{"formula": "GeSn", "sg": "Imm2", "xc": "DFT-r2SCAN", "unit-cell edge length a [Å]": 4.324, "cell parameter along the b axis [Å]": 4.331, "unit-cell parameter c [Å]": 30.83}
{"formula": "Fe3PtPd2", "sg": "P4/mmm", "case": "(110) surface, 7.7 Å film", "xc": "DFT-PBEsol", "E_vac − E_F [eV]": 4.52}
{"formula": "HfO₈Zr₃", "sg": "P4̄2m", "xc": "DFT-PBE", "unit-cell edge length a [Å]": 5.111, "unit-cell parameter c [Å]": 5.267, "crystallographic density D_x [g/cm³]": 7.001, "mean nearest-neighbor separation [Å]": 2.071, "mean interatomic distance between zirconium and its 4 nearest neighbouring atoms [Å]": 2.082}
{"formula": "(110) zinc-blende AlP surface", "sg": "F4̄3m", "case": "9.7 Å thick film", "xc": "DFT-PBEsol", "conduction band minimum below the vacuum level [eV]": 4.81}
{"formula": "Al₂InMgSi₂", "sg": "Pmn2₁", "case": "Sn(Si) defect (next to 4 Al, 2 In and 3 Mg), 1 out of 8", "xc": "DFT (LDA)", "density of states N(E) averaged over approximately E_F ± 0.4 eV [states/eV per atom]": 0.354}
{"formula": "Al₂GaInO₆", "sg": "R3", "xc": "MACE-MPA-0+D3(BJ) (machine-learned potential)", "c44 [GPa]": 93.69, "highest zone-center phonon frequency of the computed cell [1/cm]": 685.7, "formation energy referenced to the R3 phases of InAl₃O₆ and InGa₃O₆ [meV atom⁻¹]": 9.318, "VRH Poisson's ratio": 0.290, "longitudinal acoustic velocity (polycrystalline average) [km s⁻¹]": 7.786, "speed of sound (shear waves, polycrystal) [km s⁻¹]": 4.234}
{"formula": "(112̄0) Al₂AsP surface", "sg": "P3m1", "case": "5.9 Å thick film", "xc": "PBE+D3", "conduction band minimum below the vacuum level [eV]": 4.34}
{"formula": "Cd₄S₃Se", "sg": "P4̄3m", "xc": "PBE+D4", "speed of sound (shear waves, polycrystal) [km s⁻¹]": 1.739, "elastic Debye temperature θ_D [K]": 196.2}
{"formula": "MoS₂Se₂Ti", "sg": "P3m1", "xc": "PBE+D3(BJ)", "density of states N(E) averaged over approximately E_F ± 0.4 eV [states/eV per atom]": 0.272}
{"formula": "(100) Al₄Ba surface", "sg": "I4/mmm", "case": "11.4 Å thick film", "xc": "DFT-r2SCAN", "computed energy gap [eV]": 0.00}
{"formula": "L12 FeNi₃", "sg": "Pm3̄m", "measured": "saturation moment per atom 1.183 μB (magnetic induction)", "xc": "DFT-PBEsol", "magnetization M [Bohr magnetons per atom]": 1.20}
{"formula": "AlGa₃N₄", "sg": "Cm", "measured": "AlGa3N4 (alloy, P63mc): band gap 3.95 eV (film, 106 nm, 300 K, spectroscopic ellipsometry)", "xc": "HSE06@PBE", "computed min. direct gap [eV]": 3.489}